First-principles data

We ran rVV10 on AlB3N4 (C2/m) and found that its atomic volume is 9.3 A^3/atom.
When rhombohedral Al5PAs2Sb2 (#160) is calculated with PET-MAD-S 1.6 (machine-learned potential), the bulk modulus is 61 GPa.
We ran HSE06@PBE on rhombohedral CdZnGe2O6 (#146) and found that its calculated electronic band gap is 3.65 eV.
Experimentally, Co2TlS2 (I4/mmm) has an ordered moment of 0.82 μB (for Co, saturated moment per Co). When ThCr2Si2-type Co2TlS2 is calculated with PBE, the density of states within about 0.2 eV of the Fermi energy is 0.660 states/eV per atom, the spin polarization around the Fermi energy is 29.12 %, the maximum site-projected spin moment is 0.790 Bohr magnetons, the free-carrier plasma energy averaged over all directions is 3.502 eV, the basal-plane Drude plasma energy ħω_p is 4.095 eV and the free-carrier plasma energy in the c direction is 1.803 eV.
When monoclinic HfGe2Si3N8 (#5) is calculated with rSCAN, the calculated electronic band gap is 2.51 eV.
We ran r2SCAN+rVV10 on TiPtS2Se2 (C2/m) and found that its calculated electronic band gap is 0.00 eV.
When a two-dimensional crystal of BiSbSTe2 is calculated with HSE06@PBE (remark: doubtful), the electron affinity χ is 3.94 eV.
In experiments on unstrained CuAl2 (I4/mcm), the shear modulus is 41.4 GPa (4.2 K, ultrasonic pulse-echo) and the Young's modulus is 110 GPa. When cubic CuAl2 (#225) (at the lattice parameters of PtAl2) is calculated with PBE, the density of states within about 0.2 eV of the Fermi energy is 0.311 states/eV per atom, the mean magnitude of the group velocity on the Fermi surface is 10.91 10⁵ m/s, the Voigt–Reuss–Hill shear modulus is 43.81 GPa, the isotropic Young's modulus in the Voigt–Reuss–Hill (VRH) scheme is 106.8 GPa, the elastic stiffness constant C11 is 108.0 GPa and the elastic stiffness constant C12 is 40.85 GPa.
When Ga2NP (P3m1) (+1.5% uniaxial strain along [11-20]) is calculated with PBE, the atomic volume is 16.2 A^3/atom.
When LuBa2Cu3O6 (P4/mmm) (+2% biaxial strain in the (110) plane, other dimensions held) is calculated with r²SCAN, the density of states within about 0.4 eV of the Fermi energy is 0.425 states/eV per atom, the strain energy is 8.168 meV atom⁻¹ and the average in-plane normal stress (+ tensile, − compressive) is 4.128 GPa.
When monoclinic ZrTa2C3 (#12) (+2.25% biaxial strain parallel to (001), zero out-of-plane strain) is calculated with PBEsol, the density of states within about 0.4 eV of the Fermi energy is 0.308 states/eV per atom, the strain energy is 24.62 meV atom⁻¹ and the average in-plane normal stress (+ tensile, − compressive) is 14.88 GPa.
When CaCl2-type VO2 (#58) is calculated with PBE, the density of states within about 0.4 eV of the Fermi energy is 0.545 states/eV per atom, the spin polarization around the Fermi energy is 85.44 %, the maximum site-projected spin moment is 1.051 Bohr magnetons and the relative total energy (C2/m phase taken as zero) is 24.15 meV atom⁻¹.
When orthorhombic ordered AlP0.25As0.75 (#38) ((001) biaxial strain, ε = +1.5%) is calculated with PBEsol, the strain energy is 3.370 meV atom⁻¹ and the average in-plane normal stress (+ tensile, − compressive) is 1.604 GPa.
When Cs2AgBiCl6 double perovskite (Fm-3m) (-3.6% biaxial strain in the (111) plane) is calculated with PW91, the calculated smallest direct gap is 2.692 eV.
When alpha-NaMnO2 (#12) is calculated with PBE (remark: not the ground state), the net magnetization is 1.00 μB per atom.
We ran PBE on rhombohedral ordered CoGe0.25Si0.75 (#146) and found that its lattice parameter a is 6.336 Å, its lattice constant c is 7.818 Å, its ρ is 7.197 g/cm³, its mean nearest-neighbor separation is 2.338 Å, its minimum first-shell coordination distance d_min of Si is 2.326 Å and its maximum distance from Si to its first-shell neighbors is 2.805 Å.
When PbSnO3 (Fd-3m) is measured, the volume is 15.39 Å³/atom (diffraction). When cubic perovskite PbSnO3 (Pm-3m) is calculated with PBE, the atomic volume is 14.3 A^3/atom.
When W4Mo3 (Fmm2) is calculated with PET-OMAD-S (machine-learned potential), the ΔEf is 0.00 eV atom⁻¹.
When a sheet of GeS is calculated with LDA, the calculated smallest direct gap is 1.506 eV.
When Pb0.5Sr0.5TiO3 (alloy) is measured, the optical gap is 3.55 eV (film). We ran rSCAN on tetragonal SrPbTi2O6 (#107) (at the lattice parameters of BaSrTi2O6) and found that its calculated electronic band gap is 2.37 eV.
We ran PET-OMat-S (machine-learned potential) on orthorhombic NbW (#65) (-1.5% [010] uniaxial strain) and found that its strain energy is 2.035 meV atom⁻¹ and its σ (uniaxial, tension positive) is -2.545 GPa.
When orthorhombic HgZn2Se3 (#71) is calculated with PBEsol, the lattice parameter a is 3.813 Å, the b-axis length is 5.406 Å, the lattice constant c is 11.61 Å, the ρ is 7.884 g/cm³ and the mean nearest-neighbor separation is 2.626 Å.
We ran r2SCAN+D3(BJ) on orthorhombic AlB6N7 (#42) and found that its effective mass of electrons is 0.51 m0.
We ran SevenNet-l3i5 (machine-learned potential) on monoclinic Li2CuAl3O6 (#12) and found that its lowest Γ-point phonon frequency excluding acoustic modes (imaginary reported as negative) is -139.3 cm⁻¹.